Simulation summary

Crystal & Symmetry & Theory & Remark & Result & experiment \\
\hline
potassium peroxide (K$_{2}$O$_{2}$) & #64 & HSE06 hybrid DFT & - & calculated direct band gap 4.25 eV & - \\
CdGaPS & #29 & HSE06 hybrid DFT & - & calculated direct band gap 2.33 eV; calculated band gap including spin-orbit coupling 2.31 eV & - \\
tetragonal TlInSe2 & I4/mcm & HSE06 hybrid DFT & - & calculated direct band gap 1.10 eV; calculated band gap including spin-orbit coupling 0.89 eV & smallest direct gap = 1.36 eV (TlSe type, single crystal, forbidden direct transition fit, optical absorption), band gap = 1.1 eV \\
GaGeO3 & P-31m & HSE06 hybrid DFT & - & calculated direct band gap 4.00 eV; calculated band gap including spin-orbit coupling 3.91 eV; mass per unit volume 5.08 g/cc; E$_{hull}$ (compound itself excluded from the hull) 33 meV/atom & - \\
Zn$_{3}$BeSe$_{4}$ & #215 & HSE06 hybrid DFT & - & calculated direct band gap 2.99 eV; calculated band gap including spin-orbit coupling 2.85 eV & - \\
BiScO4 & P2/c & HSE06 hybrid DFT & - & calculated direct band gap 2.61 eV & - \\
Li$_{2}$MgGeTe$_{4}$ & #121 & HSE06 hybrid DFT & - & calculated direct band gap 1.81 eV; calculated band gap including spin-orbit coupling 1.40 eV & - \\
potassium orthovanadate (K$_{3}$VO$_{4}$) & #121 & HSE06 hybrid DFT & - & calculated direct band gap 5.54 eV & - \\
thortveitite-type scandium pyrogermanate & - & HSE06 hybrid DFT & - & calculated direct band gap 6.40 eV & - \\
C$_{6}$H$_{12}$O & #7 & HSE06 hybrid DFT & - & calculated direct band gap 7.23 eV & - \\
LiMgNbO$_{4}$ & #95 & HSE06 hybrid DFT & - & calculated direct band gap 5.50 eV; calculated band gap including spin-orbit coupling 5.46 eV & - \\
Ag$_{2}$SnSe$_{3}$ & #9 & HSE06 hybrid DFT & - & calculated direct band gap 0.71 eV; calculated band gap including spin-orbit coupling 0.66 eV & Ag2SnSe3 (phase not stated): band gap = 0.81 eV (293 K, photoelectric gap, photoconductivity) \\
PrO(NO$_{3}$) & #54 & HSE06 hybrid DFT & 4f levels left out & calculated direct band gap 4.53 eV & - \\
SrMn$_{2}$F$_{6}$ & #162 & r2SCANh & - & calculated direct band gap 4.16 eV; calculated band gap including spin-orbit coupling 3.97 eV; mass per unit volume 3.80 g/cc; E$_{hull}$ (compound itself excluded from the hull) 37 meV/atom & - \\
Bi2SeS2 & Pnma & HSE06 hybrid DFT & - & calculated direct band gap 1.91 eV; calculated band gap including spin-orbit coupling 1.23 eV & - \\
magnesium nitride (Mg$_{3}$N$_{2}$) & #164 & HSE06 hybrid DFT & - & calculated direct band gap 2.81 eV & Mg3N2 (anti-bixbyite, Ia-3): band gap = 2.8 eV \\
Ca$_{2}$CdSe$_{3}$ & #156 & HSE06 hybrid DFT & - & calculated direct band gap 2.44 eV; calculated band gap including spin-orbit coupling 2.31 eV & - \\
hexagonal yttrium oxysulfide & - & optB86b-vdW & - & calculated direct band gap 3.35 eV & - \\
La$_{3}$InO$_{6}$ & #148 & HSE06 hybrid DFT & - & calculated direct band gap 5.04 eV; calculated band gap including spin-orbit coupling 4.95 eV & - \\
Ag2ZnSnSeS3 & Cm & HSE06 hybrid DFT & - & calculated direct band gap 1.12 eV; calculated band gap including spin-orbit coupling 1.11 eV & - \\
HfPtSi & #216 & r2SCAN meta-GGA & - & calculated direct band gap 2.47 eV & - \\
Cu$_{4}$P$_{3}$Se$_{4}$ & #2 & r2SCAN meta-GGA & - & calculated direct band gap 1.25 eV & - \\
SrMg2Cl6 & P-31m & HSE06 hybrid DFT & - & calculated direct band gap 6.96 eV & - \\
BiSiTe$_{3}$ & #148 & HSE06+D3 & - & calculated direct band gap 1.07 eV; calculated band gap including spin-orbit coupling 0.17 eV; mass per unit volume 6.63 g/cc; E$_{hull}$ (compound itself excluded from the hull) -39 meV/atom & band gap = 0.25 eV (infrared absorption edge) \\
ZnInAlSe$_{4}$ & #82 & HSE06 hybrid DFT & - & calculated direct band gap 2.47 eV & - \\
Ag$_{2}$BeGeS$_{4}$ & #82 & HSE06 hybrid DFT & - & calculated direct band gap 2.69 eV & - \\
Ba$_{6}$Al$_{2}$O$_{8}$(O$_{2}$) & #87 & HSE06 hybrid DFT & - & calculated direct band gap 4.00 eV & - \\
GeAs$_{4}$Te$_{7}$ & #164 & r2SCAN+D4 & - & calculated direct band gap 0.45 eV & - \\
NaCl-type gallium nitride & - & HSE06 hybrid DFT & - & calculated direct band gap 4.17 eV; calculated band gap including spin-orbit coupling 1.91 eV & GaN (adamantine): band gap = 3.4 eV (300 K); GaN (wurtzite, P63mc): band gap = 3.5 eV \\
bismuth titanate (Bi$_{4}$Ti$_{3}$O$_{12}$) & #9 & HSE06 hybrid DFT & - & calculated direct band gap 3.92 eV; calculated band gap including spin-orbit coupling 3.31 eV & Bi4Ti3O12 (orthorhombic layered perovskite (Aurivillius), Aea2): band gap = 3.33 eV (powder, UV-vis diffuse reflectance spectroscopy) \\
La6WO12 & R-3 & HSE06 hybrid DFT & - & calculated direct band gap 4.63 eV; calculated band gap including spin-orbit coupling 4.49 eV & - \\
RaNb2O6 & P21/c & HSE06 hybrid DFT & - & calculated direct band gap 4.62 eV & - \\